- Mg-Rh-Ag compound Mg4RhAg (P4/mmm, No. 123): MACE-MPA-0 (machine-learned potential) average volume per atom 18.2 A^3/atom
- hafnium platinum nickel germanide Hf2PtNiGe2 (R3m, No. 160): CAM-B3LYP theoretical band-gap energy 3.29 eV
- akimotoite (MgSiO3) (R-3): AFQMC atomisation energy per atom 5.947 eV per atom
- Lu-Al compound LuAl (Pm-3m, No. 221), -1.6% uniaxial deformation along [001]: optB86b-vdW (remark: without LO-TO splitting) top zone-centre optical mode 235 cm^-1
- PNSe (P32, No. 145): r²SCAN+D4 lowest optical-branch frequency at the BZ center (negative for an imaginary mode) 62.05 cm^-1, average ε_∞ 6.497, static refractive index n(0) averaged over directions 2.549, n_e − n_o -0.014
- strontium hexafluorogermanate (Fm-3m, No. 225): SevenNet-0 (machine-learned potential) Voigt–Reuss–Hill shear modulus 20.03 GPa, Young's modulus (Voigt–Reuss–Hill average) 53.14 GPa, c11 129.7 GPa, c12 11.82 GPa, c44 7.73 GPa, Poisson's ratio (Hill) 0.327
- Fe-Co compound Fe2Co (P-3m1, No. 164), +3% isotropic strain within the (0001) plane: DFT (r2SCAN) strain perpendicular to the (0001) plane -1.286 %
- AlSb (F-43m), -3% uniaxial strain along [111], other dimensions held: LMBJ theoretical minimum direct energy gap 2.077 eV [experiment: unstrained AlSb (F-43m): smallest direct gap = 2.32 eV]
- Ga3VO7 (R3m), +1% biaxial strain in the (11-20) plane: GFN1-xTB (tight binding) average volume per atom 12.0 A^3/atom
- Au-Bi-In compound AuBiIn (F-43m, No. 216): WC density of states N(E) averaged over approximately E_F ± 0.2 eV 0.616 states/eV per atom, ⟨v_F⟩ 7.982 10⁵ m/s
- L12 PdCu3, under an applied pressure of 1.5 GPa: DFT (LDA) average volume per atom 11.8 A^3/atom [experiment: PdCu3 (Pm-3m) at ambient pressure: volume = 12.56 Å³/atom (diffraction)]
- Ti2AlN MAX phase, shear strain of +1.12% between the [0001] and [11-20] directions: DFT (r2SCAN) density of states N(E) averaged over approximately E_F ± 0.2 eV 0.445 states/eV per atom, strain energy E_s 0.712 meV per atom, σ_shear 1.565 GPa
- CoNi2Al (R-3m), on the lattice of CoNi2Cu: rev-vdW-DF2 magnetic moment 0.52 Bohr magnetons per atom
- scandium indium nitride Sc2InN3 (P-3m1, No. 164), under an applied pressure of 8 GPa: hybrid DFT (HSE06) average volume per atom 11.3 A^3/atom
- AsTe3 (P4/mmm, No. 123): DFT (LDA) (remark: without LO-TO splitting) top zone-centre optical mode 178 cm^-1
- La-Ir-Ga compound La2Ir3Ga (R-3m, No. 166): hybrid DFT (HSE06) theoretical band-gap energy 0.00 eV
- strontium palladium platinum hydride Sr2PdPtH8 (C2/m, No. 12): hybrid DFT (HSE06) (remark: doubtful: it includes the strain energy of another functional's geometry) SrPtH4–SrPdH4 mixing energy (Immm endmembers as reference) 0.131 meV per atom
- In7As3Sb4 (R3m): DFT (r2SCAN) (remark: without LO-TO splitting) top zone-centre optical mode 212 cm^-1
- beryllium silver titanium selenide BeAg2TiSe4 (I-4, No. 82), under an applied pressure of 2 GPa: SevenNet-0 (machine-learned potential) (remark: without LO-TO splitting) top zone-centre optical mode 469 cm^-1
- zirconium arsenide Zr2As (I4/mmm, No. 139): DFT (PBEsol) lowest optical-branch frequency at the BZ center (negative for an imaginary mode) 98.40 cm^-1
- chalcostibite CuSbS2 (Pnma), -1% uniaxial strain along [001]: r²SCAN+rVV10 strain energy E_s 0.404 meV per atom, σ_uniaxial (tensile > 0) -0.633 GPa
- ordered Cs0.5Rb0.5VN2 (F-43m, No. 216): DFT (LDA) average volume per atom 17.3 A^3/atom
- Ba5MgS6 (C2/m): DFT (r2SCAN) (remark: doubtful) conduction-band effective mass 0.48 m₀
- potassium metagallate (Pna21, No. 33): DFT (LDA) conduction-band effective mass 0.38 m₀